BaCaZnS3 (space group Cmcm), neutral S interstitial, 36-atom cell, from the pure elements | SevenNet-0 (machine-learned potential) | E$_{form}$: 1.00 eV
Nb$_3$As$_2$P (space group Imm2, no. 44) | MACE-MPA-0 (machine-learned potential) | bulk modulus K: 194 GPa
V3Mn2Fe (space group P4/mmm) | PET-OMat-S (machine-learned potential) | Hill shear modulus: 103.4 GPa | Young's modulus (Voigt–Reuss–Hill average): 267.3 GPa | C$_{11}$: 386.5 GPa | C$_{12}$: 134.6 GPa | C$_{13}$: 122.4 GPa | C$_{33}$: 399.3 GPa
VMnIr2 (space group P4/mmm), neutral Ir vacancy, 32-atom cell | DFT-r2SCAN (remark: doubtful) | D(E) averaged from about 0.4 eV below to about 0.4 eV above E$_F$: 0.820 states/eV per atom | spin polarization near the Fermi level: -30.26 % | total spin magnetic moment of the cell: 17.38 μB | highest spin magnetic moment among all atomic sites: 3.372 μB
Hg$_2$Zn$_3$Se$_5$ (space group Imm2, no. 44) | HISS | calculated energy band gap: 1.49 eV
cubic Mo$_4$GaS$_8$, W atom occupying a Mo lattice site (WMo), 6.25% W | HLE17 | D(E) averaged from about 0.4 eV below to about 0.4 eV above E$_F$: 0.435 states/eV per atom | spin polarization near the Fermi level: -31.49 % | highest spin magnetic moment among all atomic sites: 0.330 μB
Na$_2$GeS$_3$ (space group P2$_1$/c, no. 14) | HISS | calculated largest gap near E$_F$: 4.313 eV | calculated HOMO-LUMO energy gap ΔE$_{HL}$: 4.313 eV
In$_5$N$_3$P$_2$ (space group R3m, no. 160), (11-20) facet, 3.7 Å film | DFT-r2SCAN | calculated E$_g$ (direct): 1.626 eV
ZnSb$_2$ (space group P2$_1$/c, no. 14) | DFT-r2SCAN | E$_{form}$: -0.09 eV per atom
Cs2HgClBr3 (space group Immm), (100) surface, 13.6 Å film | PBEsol+D3(BJ) (remark: doubtful: it includes the strain energy of another functional's geometry) | surface formation energy: 0.25 J m-2
In2AlAs3 (space group Cm), Hg substituting for Al, 1 in 5 | rSCAN (remark: doubtful: it includes the strain energy of another functional's geometry) | substitution energy: 2.06 eV
NaLiN$_6$ (space group P2/m, no. 10) | r2SCAN+D3(BJ) | electron effective mass m*: 1.19 m0
Cs2ZrCl4Br2 (space group C2/m), (001) surface, 12.2 Å film | DFT-PBEsol | surface formation energy: 0.04 J m-2
ZnSc2Se4 (space group Fd-3m) | DFT-HSE06 | calculated energy band gap: 1.03 eV [observed: band gap 1.35 eV (powder, diffuse reflectance)]
Pt3Cu4 (space group R3) | EAM (force field) | bulk modulus K: 177 GPa
ZrSnSSe$_3$ (space group Pm, no. 6), free-standing 2D crystal, 1 layer | DFT-r2SCAN (remark: doubtful) | electron affinity (EA): 5.24 eV